Task: estimate the PBE result for CoPtAgAl (P4mm).
Answer: basal-plane Drude plasma energy ħω_p 4.782 eV, c-axis unscreened plasma energy 4.543 eV, bulk resistivity × MFP, directional mean 10.23 10⁻¹⁶ Ω m², ρ$_{0λ}$ within the basal plane 8.803 10⁻¹⁶ Ω m², (ρλ)_c 15.13 10⁻¹⁶ Ω m² and Poisson's ratio (Voigt–Reuss–Hill average) 0.389

Q: What does PBEsol give for NiPd (P$\bar{3}$m1)?
A: The basal-plane Drude plasma energy ħω_p is 6.008 eV, the c-axis unscreened plasma energy is 5.522 eV, the bulk resistivity × MFP, directional mean is 5.750 10⁻¹⁶ Ω m², the ρ$_{0λ}$ within the basal plane is 5.340 10⁻¹⁶ Ω m², the (ρλ)_c is 6.789 10⁻¹⁶ Ω m² and the Poisson's ratio (Voigt–Reuss–Hill average) is 0.369.

Task: estimate the PBEsol result for anti-CdI2-type Ti$_{2}$O (remark: doubtful).
Answer: basal-plane Drude plasma energy ħω_p 2.959 eV

Task: estimate the PBEsol result for CaSi$_{2}$ (I4/mmm) (remark: doubtful).
Answer: basal-plane Drude plasma energy ħω_p 8.490 eV

Q: What does PBEsol give for CoPtAl$_{2}$ (P4/mmm)?
A: The basal-plane Drude plasma energy ħω_p is 6.241 eV, the c-axis unscreened plasma energy is 5.112 eV, the bulk resistivity × MFP, directional mean is 10.97 10⁻¹⁶ Ω m², the ρ$_{0λ}$ within the basal plane is 9.891 10⁻¹⁶ Ω m², the (ρλ)_c is 14.04 10⁻¹⁶ Ω m² and the Poisson's ratio (Voigt–Reuss–Hill average) is 0.342.

Q: What does PBEsol give for WC-type NbN (at 9 GPa) (remark: doubtful)?
A: The basal-plane Drude plasma energy ħω_p is 1.905 eV and the c-axis unscreened plasma energy is 1.522 eV.
When NbN (Fm-3m) is measured, the plasma energy is 8.89 eV (film, Drude-Lorentz fit to a published dielectric function).

Q: What does PBE give for TaAl3 (I4/mmm) (on the lattice of HfAl3) (remark: doubtful)?
A: The basal-plane Drude plasma energy ħω_p is 1.978 eV.

Task: estimate the PBEsol result for CaAl2Si2 (P-3m1) (remark: doubtful).
Answer: basal-plane Drude plasma energy ħω_p 2.623 eV

Q: What does AM05 give for NbP (P$\bar{6}$m2) (remark: doubtful)?
A: The basal-plane Drude plasma energy ħω_p is 2.020 eV.

Task: estimate the PBE+D3(BJ) result for GaSbTe$_{3}$ (R3m) (remark: doubtful).
Answer: basal-plane Drude plasma energy ħω_p 3.286 eV

Task: estimate the PBEsol result for Co$_{2}$AgCu (P$\bar{6}$m2).
Answer: basal-plane Drude plasma energy ħω_p 6.676 eV, c-axis unscreened plasma energy 5.612 eV, bulk resistivity × MFP, directional mean 7.118 10⁻¹⁶ Ω m², ρ$_{0λ}$ within the basal plane 5.954 10⁻¹⁶ Ω m², (ρλ)_c 11.69 10⁻¹⁶ Ω m² and Poisson's ratio (Voigt–Reuss–Hill average) 0.331